Computed values

crystal; symmetry; system; theory; remark; result; observed
C14H20CuF12N2O2; #13; at 1.5 GPa; r2SCAN+D3(BJ); -; largest spin moment on one atom 0.616 μB; -
AgSnZnMnSe4; #5; spins parallel; HISS; -; largest spin moment on one atom 4.297 μB; -
Sr2LaFe3O9; P-3m1; -0.5% biaxial strain in the (0001) plane; HSE06 hybrid DFT; -; largest spin moment on one atom 3.893 μB; unstrained Sr2LaFe3O9 (P-3c1): ordered moment = 2.53 μB (for Fe, 5 K, neutron powder diffraction)
EuHCl; #129; +0.5% uniaxial strain along [110]; HSE06 hybrid DFT; -; largest spin moment on one atom 6.816 μB; -
rubidium chromium vanadium chloride RbCrVCl6; #163; -; GGA-PBEsol; -; "largest spin moment on one atom 3.120 μB; energy relative to the P312 order -0.007 meV/atom"; -
cesium manganese osmium oxide CsMnOsO6; #149; -; r2SCAN meta-GGA; -; largest spin moment on one atom 2.785 μB; -
2H-CuCrO2; -; +1.5% biaxial strain in the (0001) plane; M11; -; largest spin moment on one atom 2.928 μB; unstrained CuCrO2 (R-3m): ordered moment = 2.8 μB (single crystal, for Cr, 5 K, neutron diffraction)
sodium aluminum nickel oxide Na2AlNiO4; #10; at 6 GPa; HSE06 hybrid DFT; not the ground state; largest spin moment on one atom 0.875 μB; -
KNiAu3C6N6; #149; -; PBEsol+SOC; -; "largest spin moment on one atom 1.557 μB; largest orbital moment on one atom, in size 0.107 μB"; -
BaCoSe2O8; #148; spins parallel; B1WC; -; largest spin moment on one atom 2.683 μB; -
MnAs2O6; #162; spins parallel; WC; -; largest spin moment on one atom 4.525 μB; -
magnesium chromium fluoride MgCrF5; #15; spins parallel; r2SCAN meta-GGA; -; largest spin moment on one atom 2.737 μB; -
lithium chromium sulfide LiCrS2; #12; at 3 GPa; HSEsol; -; largest spin moment on one atom 2.948 μB; LiCrS2 (P-3m1) at ambient pressure: ordered moment = 2.26 μB (powder, for Cr, neutron diffraction)
PbNiC2O6; #166; -; PBEsol+U; -; largest spin moment on one atom 1.764 μB; -
intermetallic Zr2FeIn3; #194; on the lattice of Zr2FeAl3; DFT-LDA; doubtful; largest spin moment on one atom 0.001 μB; -
gadolinium aluminum phosphide Gd3AlP3; #64; -; PBE+U; -; largest spin moment on one atom 6.960 μB; -